ordered Ga<sub>0.5</sub>Al<sub>0.5</sub>Sb [R3m, no. 160] by DD-RSH-CAM with spin-orbit coupling → offset of the lowest direct gap above the band gap calculated with DD-RSH-CAM 0.00 eV
LiTaO2 [P63/mmc], (0001) surface by r2SCAN+U (remark: may be polar) → γ<sub>surf</sub> 2.17 J/m²
3R-CNb<sub>2</sub>S<sub>2</sub> by r2SCAN+rVV10 → magnetization M 0.00 μB/atom
BeGe<sub>2</sub>N<sub>4</sub>Zn(110) slab [I-4, no. 82] by r2SCAN → γ<sub>surf</sub> 2.07 J/m²
AuLaS<sub>2</sub>(001) slab [Pbcm, no. 57] by r2SCAN → γ<sub>surf</sub> 0.55 J/m²
Zr3N4 [Pnma] by the study of doping limits (r2SCAN, against HSE06's band edges) → p-type doping limit relative to the valence band maximum 0.76 eV, n-type doping limit (E<sub>CBM</sub> − E<sub>F</sub>) -0.24 eV
Ca<sub>2</sub>Mn<sub>3</sub>O<sub>8</sub>(31-1) slab [C2/m, no. 12] by r2SCAN+U → NH<sub>3</sub> adsorption energy (ΔE<sub>ads</sub>) at a cationic metal or metalloid center -1.24 eV
F<sub>6</sub>PdSn [R-3, no. 148] by r2SCAN+rVV10 → crystal density 5.21 g cm⁻³, decomposition energy (negative if stable) -47 meV/atom, E<sub>coh</sub> per atom 3.91 eV per atom
Ni5Cu6 [C2/m], (112) surface by r2SCAN → E<sub>vac</sub> − E<sub>F</sub> 4.88 eV
NaTeTl [Pnma, no. 62] by r2SCAN+rVV10 → magnetization M 0.00 μB/atom
BaLa2O4 [Fd-3m] by r2SCAN+rVV10 → crystal density 5.57 g cm⁻³, decomposition energy (negative if stable) 46 meV/atom, E<sub>coh</sub> per atom 6.60 eV per atom
SSiZr [P4/nmm, no. 129] by r2SCAN, Reuss's bound at 300 K → r2SCAN-calculated K<sub>Reuss</sub> at 300 K 126.5 GPa; vs experimental value: bulk modulus 141 GPa (tetragonal PbFCl-type, high-pressure synchrotron XRD)